Simulation summary

Task: estimate the GGA-PBEsol result for rhombohedral MnO3V (space group R32).
Answer: V/N 10.1 Å3/atom

As measured, AgGaS2 (I-42d) at ambient pressure has a volume of 21.15 Å³/atom (diffraction).
Q: What does GGA-PBEsol give for chalcopyrite AgGaS2 (space group I-42d) (external pressure of 4 GPa)?
A: The V/N is 19.9 Å3/atom.

Experiment gives Pt (Fm-3m) a volume of 15.08 Å³/atom (diffraction).
Q: What does LAK give for Pt?
A: The V/N is 16.1 Å3/atom.

Task: estimate the PBE+D3 result for trigonal ordered Cd0.5Hg0.5CaS2 (space group P3m1).
Answer: V/N 28.2 Å3/atom

Q: What does rVV10 give for rhombohedral BiBr4Li (space group R-3m)?
A: The V/N is 28.6 Å3/atom.

Task: estimate the r²SCAN result for CuAu-I ordered In0.5Ga0.5As (space group P-4m2).
Answer: V/N 25.5 Å3/atom

In experiments on CdTe (F-43m), the volume is 34.01 Å³/atom (diffraction).
Q: What does GGA-PBE give for rock-salt CdTe (space group Fm-3m)?
A: The V/N is 28.5 Å3/atom.

Q: What does PET-OMat-S (machine-learned potential) give for orthorhombic NbO4V (space group Cmmm) (external pressure of 8 GPa)?
A: The V/N is 11.2 Å3/atom.

Q: What does GGA-PBEsol give for rhombohedral AlCGaO (space group R3m)?
A: The V/N is 11.9 Å3/atom.

Q: What does SevenNet-l3i5 (machine-learned potential) give for tetragonal CoScTe (space group P4_2/mmc)?
A: The V/N is 19.4 Å3/atom.

Task: estimate the vdW-DF result for tetragonal Co5NbTa2Ti2 (space group P4/mmm) (under biaxial strain of +1.5% in the (110) plane).
Answer: V/N 14.3 Å3/atom

Q: What does MACE-MPA-0 (machine-learned potential) give for CaIn2 (space group P63/mmc) (-2.4% biaxial strain in the (0001) plane)?
A: The V/N is 26.4 Å3/atom.

Experimentally, LuH2 (Fm-3m) has a volume of 10.62 Å³/atom (diffraction).
Q: What does GGA-PBEsol give for fluorite-type LuH2 (space group Fm-3m)?
A: The V/N is 10.2 Å3/atom.

Task: estimate the GGA-PBE result for cubic Cs2F6Pb (space group Fm-3m).
Answer: V/N 23.7 Å3/atom

Q: What does GGA-PBE give for RuNbO4 (space group Cmmm) (-1% biaxial strain in the (001) plane)?
A: The V/N is 11.3 Å3/atom.

Task: estimate the GGA-PBEsol result for FePdNi6 (space group P4/mmm).
Answer: V/N 11.0 Å3/atom

Task: estimate the SevenNet-0 (machine-learned potential) result for monoclinic CoGePt3Si3 (space group Pm) (under biaxial strain of -1% in the (010) plane).
Answer: V/N 14.8 Å3/atom

Task: estimate the GFN1-xTB (tight binding) result for orthorhombic Mo2NbS8W (space group Imm2) (under biaxial strain of +0.5% in the (010) plane) (remark: doubtful: it relaxed to a cell whose proportions differ from the given one's by over 8%).
Answer: V/N 17.3 Å3/atom

Q: What does AM05 give for SrSbBr (space group Fdd2)?
A: The V/N is 34.3 Å3/atom.

Task: estimate the PET-OMat-S+D3(BJ) (machine-learned potential) result for rhombohedral ordered Mg0.75Zn0.25O (space group R-3m).
Answer: V/N 9.5 Å3/atom

Task: estimate the PET-OMAD-S (machine-learned potential) result for rhombohedral BiCdPSn (space group R3m).
Answer: V/N 30.6 Å3/atom

Task: estimate the GGA-PBEsol result for tetragonal Ba3O7Ru2 (space group I4/mmm).
Answer: V/N 14.1 Å3/atom

Experiment gives unstrained NZr (Fm-3m) a volume of 11.99 Å³/atom (diffraction).
Task: estimate the SevenNet-l3i5 (machine-learned potential) result for hexagonal NZr (space group P6_3/mmc) (uniaxial strain ∥ [0001]: -0.5%).
Answer: V/N 12.3 Å3/atom

Task: estimate the GGA-PBE result for ZrTiGe2 (space group Pmmn).
Answer: V/N 17.8 Å3/atom

Q: What does rVV10 give for monoclinic HfPtS4 (space group P2/m) (under biaxial strain of +1.5% in the (100) plane)?
A: The V/N is 21.4 Å3/atom.

Experiment gives unstrained NaMgAs (P4/nmm) a volume of 23.18 Å³/atom (diffraction).
Q: What does GGA-PBE give for NaMgAs (space group P4/nmm) (+2.4% biaxial strain in the (001) plane)?
A: The V/N is 24.1 Å3/atom.

Task: estimate the CHGNet 0.3.0 (machine-learned potential) result for VTa2NbO8 (space group Cmmm).
Answer: V/N 12.1 Å3/atom

Task: estimate the GGA-PBEsol result for ZrCd2 (space group I4/mmm) (-3% biaxial strain in the (001) plane).
Answer: V/N 20.1 Å3/atom

Task: estimate the GGA-PBEsol result for HfWCSi (space group R3m) (-0.8% biaxial strain in the (0001) plane).
Answer: V/N 13.9 Å3/atom

Q: What does SevenNet-0 (machine-learned potential) give for rhombohedral Mg4O7Zn3 (space group R-3m) (uniaxial strain ∥ [1-100]: -1.5%)?
A: The V/N is 9.8 Å3/atom.

Q: What does revPBE give for rhombohedral Li2O6PTa (space group R3)?
A: The V/N is 9.4 Å3/atom.

Q: What does GGA-PBE give for monoclinic CN2Ta2W (space group Pm) (under biaxial strain of +1.2% in the (010) plane)?
A: The V/N is 11.7 Å3/atom.